Computed values

Formula	Space group	System	lab value	Theory	Remark	Result
HfTiO$_4$	P$\bar{4}$m2	-	-	DFT-LDA	-	volume 10 Å³/atom
SnSi4	Cm	-	-	WC	-	volume 23 Å³/atom
RuCuAl$_4$	Cmmm	(100) biaxial strain, ε$_∥$ = +2%, ε$_⊥$ = 0	-	GGA-PBE	-	computed band gap 0.0 eV
Al$_2$AsBi	P3m1	-	-	HSE	doubtful: the step to a band edge, which was taken from another method's bands, may not hold here	computed smallest direct gap 0.248 eV
W$_2$MoSi$_6$	C222	(100) biaxial strain, ε$_∥$ = +2.4%, ε$_⊥$ = 0	-	PET-OMAD-S (machine-learned potential)	-	energy relative to the unstrained cell 23.74 meV/atom; mean in-plane stress, positive in tension 11.14 GPa
W2MoO9	Cmmm	-	-	GGA-PBE	-	energy of formation -2.1 eV/atom
Zr$_5$Al$_2$C$_3$	R$\bar{3}$m	-	-	GGA-PBEsol	-	volume 16 Å³/atom
ScMgTe₂I	I4̄m2	-	-	GGA-PBE	without LO-TO splitting	top optical phonon 264 cm-1
B$_3$NAs$_2$	Imm2	-	-	GFN1-xTB (tight binding)	-	hole mass (harmonic mean over directions) 0.264 m_e
PdSe	P6$_3$/mmc	-	-	GGA-PBEsol	-	density of states within about 0.2 eV of the Fermi level 0.459 states/eV per atom; shear modulus (Hill average) 11.22 GPa; Young's modulus (Hill average) 32.74 GPa; energy relative to the P42/m structure 32.16 meV/atom
alpha-B$_6$O	-	uniaxial strain ∥ [1$\bar{1}$00]: +1.6%, transverse dimensions constant	-	GGA-PBEsol	doubtful	hole mass (harmonic mean over directions) 0.532 m_e
InBr	Cmcm	uniaxial strain ε = -2% along [100]	-	rev-vdW-DF2	-	lowest optical phonon at the zone centre (negative if imaginary) 26.41 cm⁻¹
Pd$_5$Al$_3$	Pbam	under biaxial strain of +3% in the (010) plane	-	r²SCAN	-	density of states within about 0.4 eV of the Fermi level 0.341 states/eV per atom
Cd$_2$SeTe	R$\bar{3}$m	-	-	TPSS	-	density of states within about 0.2 eV of the Fermi level 0.290 states/eV per atom; mean Fermi velocity 4.293 10⁵ m/s
LiPdGa$_2$	Fm$\bar{3}$m	under biaxial strain of +2.4% in the (001) plane	-	GGA-PBEsol	-	lowest optical phonon at the zone centre (negative if imaginary) 138.6 cm⁻¹
TiMoN$_2$	P3m1	-	-	PET-OMat-S (machine-learned potential)	-	shear modulus (Hill average) 18.56 GPa; Young's modulus (Hill average) 54.10 GPa; elastic constant C11 245.6 GPa; elastic constant C12 160.9 GPa; elastic constant C13 199.7 GPa; elastic constant C33 416.0 GPa
Mg$_2$HgZn$_2$Te$_5$	R3m	R3m-ordered, unlike-pair fraction 12%	-	GGA-PBE	-	density 5.130 g/cm³; mean distance to the nearest neighbour 2.744 Å; lattice constant a 4.533 Å; lattice constant c 111.1 Å
Cs₂NaYF₆	Fm3̄m	on the lattice of Cs2NaBiF6	-	GGA-PBE	-	bulk modulus 24 GPa
NiPt$_3$Si$_4$	Pm	under biaxial strain of +3% in the (100) plane	-	vdW-DF-C09	-	density of states within about 0.2 eV of the Fermi level 0.326 states/eV per atom
Mg$_2$SnSiO$_6$	R3	keeping the Mg$_2$GeSiO$_6$ lattice	-	GGA-PBEsol	-	mean distance to the nearest neighbour 1.843 Å; mean distance from the Sn site to its 6 nearest neighbours 2.033 Å
WS$_2$	P6$_3$/mmc	-	smallest direct gap 1.97 eV (roughly, as the A exciton's energy, at an unstated temperature, by spectroscopic ellipsometry, on exfoliated multilayer flakes)	GFN1-xTB (tight binding)	-	computed smallest direct gap 2.152 eV
MnFe$_2$Pd$_3$Ni$_6$	Pm	uniaxial strain ε = +1.5% along [001]	-	GGA-PBEsol	-	net moment 1.2 μB/atom
ZrSn$_4$S$_8$Se$_2$	P3m1	-	-	DFT-LDA	-	mean electron mass 0.52 m_e
NbW$_2$MoS$_8$	Pmm2	(010) biaxial strain, ε$_∥$ = +3%, ε$_⊥$ = 0	-	r²SCAN+D3(BJ)	-	computed band gap 0.0 eV